Simulation summary

HSE run on CoSb2O6 in #162 (remark: not the ground state) finished: calculated E_gap = 3.04 eV [expt.: CoSb2O6 (P42/mnm): optical gap = 1.82 eV (powder, UV-visible spectroscopy)]